Computed values

Experimentally, OsSb2 (Pnnm) has a = 5.941, b = 6.687, c = 3.211 Å (diffraction, on the paper's own axes).
Q: What does r2SCAN+D4 give for marcasite-type OsSb₂?
A: The cell parameter a is 5.953 Å, the b-axis lattice constant is 6.705 Å and the c-axis lattice parameter is 3.228 Å.

In the lab, Pd2ZrSn (Fm-3m) shows a = 6.561 Å (cubic MnCu2Al-type full Heusler, 300 K, powder XRD).
Task: estimate the DFT (r2SCAN) result for L21 Pd₂ZrSn.
Answer: cell parameter a 6.593 Å

Q: What does BEEF-vdW give for In₄(P₂S₆)₃ in P2₁/c, no. 14?
A: The cell parameter a is 7.278 Å, the b-axis lattice constant is 10.733 Å, the c-axis lattice parameter is 18.659 Å and the β is 106.99 degrees.

Experimentally, RuGa2 (Fddd) has a = 8.19, c = 8.712 Å (orthorhombic TiSi2 type, ceramic, powder XRD, on the paper's own axes).
Task: estimate the r2SCAN+rVV10 result for RuGa₂ in Fddd, no. 70.
Answer: cell parameter a 4.710 Å, b-axis lattice constant 8.150 Å and c-axis lattice parameter 8.665 Å

Measurements on RuGe (P213) find a = 4.847 Å (X-ray diffraction).
Q: What does r2SCAN0 give for B20 RuGe in P213?
A: The cell parameter a is 4.805 Å.

In the lab, CuAs2O4 (P42/mbc) shows a = 8.57 Å (trippkeite, X-ray powder diffraction).
Q: What does r2SCAN+U give for trippkeite CuAs₂O₄?
A: The cell parameter a is 8.648 Å and the c-axis lattice parameter is 5.553 Å.

Experiment gives TiPt (Pmma) a = 4.55 Å (powder, X-ray diffraction, on the paper's own axes).
Q: What does HSEsol give for B19 TiPt?
A: The cell parameter a is 4.553 Å, the b-axis lattice constant is 2.736 Å and the c-axis lattice parameter is 4.820 Å.

Measurements on Sr(NO3)2 (Pa-3) find a = 7.781 Å (diffraction).
Task: estimate the BLYP result for Sr(NO3)2 in Pa-3.
Answer: cell parameter a 8.030 Å

As measured, Ag2MoO4 (Fd-3m) has a = 9.26 Å (spinel).
Task: estimate the r2SCAN+D4 result for Ag2MoO4 in Fd-3m.
Answer: cell parameter a 9.257 Å

In the lab, Ti2Ag (I4/mmm) shows a = 2.96, c = 11.85 Å (MoSi2 type (C11b), converted to the accepted unit cell).
Q: What does DFT (LDA) give for Ti₂Ag in I4/mmm, no. 139?
A: The cell parameter a is 2.847 Å and the c-axis lattice parameter is 11.850 Å.

As measured, Na2S2 (P63/mmc) has a = 4.494, c = 10.228 Å (X-ray rotation and powder photographs).
Q: What does revPBE+D3 give for beta-Na₂S₂?
A: The cell parameter a is 4.414 Å and the c-axis lattice parameter is 9.861 Å.

In the lab, KSb (P21/c) shows a = 7.156, b = 6.917, c = 13.355 Å (diffraction, on the paper's own axes).
Task: estimate the r2SCAN+rVV10 result for KSb in P2₁/c, no. 14.
Answer: cell parameter a 7.149 Å, b-axis lattice constant 6.932 Å, c-axis lattice parameter 13.352 Å and β 115.02 degrees